Simulation summary

2H-silicon carbide [P6$_3$mc], sheared by +0.75% between the [1$\bar{1}$00] and [0001] axes | MEAM (force field) | E(ε) − E(0): 0.189 meV atom⁻¹ | shear stress component: 0.762 GPa
chromium mononitride [P$\bar{6}$m2], (11$\bar{2}$0) in-plane biaxial strain of -1.2% | PET-OMAD-S (machine-learned potential) | E(ε) − E(0): 4.981 meV atom⁻¹ | mean in-plane stress σ$_∥$ (positive = tensile): -8.715 GPa
AlAsGaP [P3m1], (0001) in-plane biaxial strain of +1% | PET-OMat-S (machine-learned potential) | E(ε) − E(0): 2.273 meV atom⁻¹ | mean in-plane stress σ$_∥$ (positive = tensile): 1.611 GPa
Al$_2$O$_6$PbSn [P4/mmm] | r²SCAN | crystallographic density D$_x$: 7.631 g/cm³ | mean nearest-neighbour distance: 1.994 Å | lattice constant a: 3.747 Å | length of lattice vector c: 7.374 Å | mean distance d$_{avg}$ of the 12 nearest atoms from the Sn site: 2.537 Å
Pt2GaBi [Pmmn] | PET-OMat-S (machine-learned potential) | wavenumber of the lowest-lying optical phonon at the Brillouin zone centre (negative if imaginary): 24.13 1/cm
palladium ditelluride, free-standing 2D crystal | PBEsol | wavenumber of the lowest-lying optical phonon at the Brillouin zone centre (negative if imaginary): 63.68 1/cm
Al$_2$As$_2$PSb [Cm] | PBE (remark: without LO-TO splitting) | highest Γ-point phonon frequency: 406 1/cm
galena (lead(II) sulfide) | optB88-vdW | computed band-gap energy: 0.60 eV [experimental value: band gap 0.42 eV (NaCl type)]
Al$_4$Ga$_2$NP$_5$ [P3m1] | PET-OMAD-S (machine-learned potential) | ΔH$_f$: -0.45 eV per atom
Na$_2$NbO$_6$Ta [R3], +1% [0001] uniaxial strain, lateral dimensions fixed | PBE (remark: doubtful) | harmonic mean of the directional hole effective masses: 3.085 mₑ
O$_6$PbSn$_2$Sr [P4/mmm] | SevenNet-0 (machine-learned potential) (remark: without LO-TO splitting) | highest Γ-point phonon frequency: 696 1/cm
MoS$_8$W$_3$ [P$\bar{6}$m2], (0001) in-plane biaxial strain of -3% | PBE+D3(BJ) | ε$_{zz}$ (z normal to the (0001) plane): 1.028 %
AlCu$_2$Ni$_2$ [R$\bar{3}$m] | EAM (force field) (remark: doubtful: it relaxed to a cell whose proportions differ from the given one's by over 8%) | volume per atom: 12.2 Å³/atom
CsCl-type cesium iodide | PBE | mean electronic dielectric constant ε$_∞$: 3.195 | n$_∞$ (orientational average): 1.787 | optical birefringence (extraordinary minus ordinary): 0.000 [experimental value: electronic permittivity 3 (mid-infrared, as embedding medium), refractive index 1.8 (at 589 nm)]
hcp Co [P63/mmc] | PBEsol | volume per atom: 10.3 Å³/atom [experimental value: volume 11.08 Å³/atom (diffraction)]
germanium, free-standing 2D crystal | PBE | N(E) within ~0.2 eV of E$_F$: 0.147 states/eV per atom | mean 2D Young's modulus: 50.71 N/m
ScAlN2 [P-4m2] | HSE03 | computed direct band gap: 3.990 eV
CoCu$_2$ [I4/mmm], (110) in-plane biaxial strain of +1% | PBEsol | volume per atom: 11.2 Å³/atom
CoMnPt$_6$ [Pmm2] | r²SCAN | N(E) within ~0.2 eV of E$_F$: 0.933 states/eV per atom | spin polarization near the Fermi level: -16.30 % | maximum spin magnetic moment on a single atom: 3.953 μB
BiLaOS$_2$, free-standing 2D crystal, biaxial in-plane strain ε = -0.8% | revPBE+D3(BJ) | electron affinity χ: 4.16 eV
AuC$_2$Sc [P4/nmm] | PBE | ΔH$_f$: 0.25 eV per atom
manganese(II) selenide [R$\bar{3}$m], (0001) in-plane biaxial strain of +1.5% | PBEsol | maximum spin magnetic moment on a single atom: 4.103 μB
CoMo$_2$Ni [P2/m], with the lattice vectors of Fe$_2$CoNi | PBE | computed band-gap energy: 0.00 eV
KAuS5 [Ibam], +1.2% shear strain between [010] and [001] | PET-OMat-S (machine-learned potential) | E(ε) − E(0): 0.035 meV atom⁻¹ | shear stress component: 0.036 GPa